Computed values

At the HISS level, rutile GeO2 [P42/mnm] shows a calculated smallest direct gap of 5.077 eV. When it is measured, the band gap is 4.6 eV (rutile, single crystal, spectroscopic ellipsometry).
According to HSE06, NaGaAs [C2/m] has a calculated smallest direct gap of 0.955 eV.